PbFCl-type PrOCl (P4/nmm) / the Hubbard-I limit (on PBEsol, with multiplets scaled to measurement) / f-ion valence in the Hubbard-I approximation 3 / energy cost of promoting an electron from the occupied bands into the f states within Hubbard-I 5.6 eV
UNI (P4/nmm) / the Hubbard-I limit (on PBEsol, with multiplets scaled as the lanthanides' are) / f-ion valence in the Hubbard-I approximation 4 / energy cost of promoting an electron from the occupied bands into the f states within Hubbard-I 1.8 eV
CeOCl (P4/nmm) / the Hubbard-I limit (on PBEsol, with multiplets scaled to measurement) / f-ion valence in the Hubbard-I approximation 3 / energy cost of promoting an electron from the occupied bands into the f states within Hubbard-I 6.9 eV
TbS2 (P21/c) / the Hubbard-I limit (on PBEsol, with multiplets scaled to measurement) / f-ion valence in the Hubbard-I approximation 3 / energy cost of promoting an electron from the occupied bands into the f states within Hubbard-I 4.5 eV
Tm5Al2Si (Fmmm) / the Hubbard-I limit (on PBEsol, with multiplets scaled to measurement) / f-ion valence in the Hubbard-I approximation 3 / energy cost of promoting an electron from the occupied bands into the f states within Hubbard-I 1.7 eV
URuB4 (Cmmm) / the Hubbard-I limit (on PBEsol, with multiplets scaled as the lanthanides' are) / f-ion valence in the Hubbard-I approximation 4 / energy cost of promoting an electron from the occupied bands into the f states within Hubbard-I 0.7 eV
EuZr4S5 (P-6m2) / the Hubbard-I limit (on PBEsol, with multiplets scaled to measurement) / f-ion valence in the Hubbard-I approximation 2
NaGdSiS4 (Pnma) / the Hubbard-I limit (on PBEsol, with multiplets scaled to measurement) / f-ion valence in the Hubbard-I approximation 3 / energy cost of promoting an electron from the occupied bands into the f states within Hubbard-I 5.9 eV
Sm2Mg5Ni2Cd (C2/m) / the Hubbard-I limit (on PBEsol, with multiplets scaled to measurement) / f-ion valence in the Hubbard-I approximation 3 / energy cost of promoting an electron from the occupied bands into the f states within Hubbard-I 1.1 eV
LuUCN (P4/mmm) / the Hubbard-I limit (on PBEsol, with multiplets scaled as the lanthanides' are) / f-ion valence in the Hubbard-I approximation 4 / energy cost of promoting an electron from the occupied bands into the f states within Hubbard-I 2.0 eV
U2AsP (R-3m) / the Hubbard-I limit (on PBEsol, with multiplets scaled as the lanthanides' are) / f-ion valence in the Hubbard-I approximation 4 / energy cost of promoting an electron from the occupied bands into the f states within Hubbard-I 0.0 eV
Li5Nd3C2 (P4/mmm) / the Hubbard-I limit (on PBEsol, with multiplets scaled to measurement) / f-ion valence in the Hubbard-I approximation 3 / energy cost of promoting an electron from the occupied bands into the f states within Hubbard-I 2.0 eV
SmAg4In (F-43m) / the Hubbard-I limit (on PBEsol, with multiplets scaled to measurement) / f-ion valence in the Hubbard-I approximation 3 / energy cost of promoting an electron from the occupied bands into the f states within Hubbard-I 0.5 eV
EuZr(BO3)2 (R-3c) / the Hubbard-I limit (on PBEsol, with multiplets scaled to measurement) / f-ion valence in the Hubbard-I approximation 2
La2YbSb4 (P-4m2) / the Hubbard-I limit (on PBEsol, with multiplets scaled to measurement) / f-ion valence in the Hubbard-I approximation 2
UTa4C5 (R-3m) / the Hubbard-I limit (on PBEsol, with multiplets scaled as the lanthanides' are) / f-ion valence in the Hubbard-I approximation 4 / energy cost of promoting an electron from the occupied bands into the f states within Hubbard-I 0.5 eV